Simulation summary

Calculations on Ba3Gd2P4S16 (Pbcn) with PBE+D3 yield a calculated bandgap of 1.6 eV.
With HSEsol, we obtain for tetragonal spinel zinc manganite a unit-cell parameter a of 5.655 Å and a unit cell dimension c of 9.179 Å. In the lab, it shows a = 8.092 Å (tetragonally distorted spinel, 298 K, face-centred pseudo-cubic cell).
With r2SCAN, we obtain for samarium aluminate perovskite (remark: of the electrons alone, at long wavelengths) a refractive index anisotropy (Δn) of 0.0396.
Calculations on Cs2MgGe3Se8 (P212121) with RPBE (remark: it relaxed far from the starting structure) yield a unit-cell parameter a of 7.999 Å, a b-axis lattice constant of 15.044 Å and a unit cell dimension c of 18.463 Å. Measurements on Cs2MgGe3Se8 (P212121) find a = 7.663, b = 12.724, c = 17.772 Å (293 K, diffraction, on the paper's own axes).